Crystal; Space group; System; Theory; Remark; Result; lab value
1T-HfSe₂; -; -; rev-vdW-DF2; -; lowest zone-center optical phonon frequency (negative if imaginary) 95.11 1/cm; -
In2GaSb3; I-4m2; -; PET-OMat-S (machine-learned potential); without LO-TO splitting; top zone-centre optical mode 190 1/cm; -
MnFe3Pt4; I4/mmm; -; PET-OMat-S (machine-learned potential); not the ground state; E_f -0.25 eV/atom; -
monoclinic Sn₄Cu₃Ag₇Pd₂; Pm; under uniaxial strain of -2.4% in the [001] direction; GGA-PBE; -; density of states within about 0.4 eV of the Fermi energy 0.311 states/eV per atom; -
Sr2HfTiO6; I4/m; -; GGA-PBE; -; E_f -3.29 eV/atom; -
trigonal Ga₃In₂YSc₃N₉; P31m; under uniaxial strain of -3% in the [11̄00] direction; GGA-PBEsol; -; electron effective mass m* 0.53 m_0; -
BN; P-6m2; +1.5% biaxial strain in the (0001) plane; HSE06@PBE; -; computed energy gap 5.54 eV; unstrained BN (P-6m2): optical gap = 6.04 eV (deep-UV cryogenic micro-photoluminescence of the exciton)
tetragonal YSi₂TaO₈; I4̄m2; applied [001]–[110] shear of +1.5%; GGA-PBEsol; -; computed energy gap 3.44 eV; -
cubic PbHfSr₂O₆; Fm3̄m; at 5 gigapascals; GGA-PBEsol; -; "polycrystalline shear modulus in the Voigt-Reuss-Hill approximation 82.88 GPa; modulus of elasticity (Hill average) 214.6 GPa; C11 336.9 GPa; C12 92.76 GPa; C44 63.65 GPa"; -
tetragonal LaTeCl; P4/nmm; -; SCAN; -; hole eff. mass (directional harmonic avg.) 0.471 m_0; -
chalcopyrite CuGaSe2; I-42d; -1% uniaxial strain along [001]; PBE+D3(BJ); -; computed energy gap 0.17 eV; unstrained CuGaSe2 (I-42d): band gap = 1.63 eV
cubic TaNa₃S₄; I4̄3m; -; PET-OMat-S (machine-learned potential); -; lowest zone-center optical phonon frequency (negative if imaginary) 47.96 1/cm; -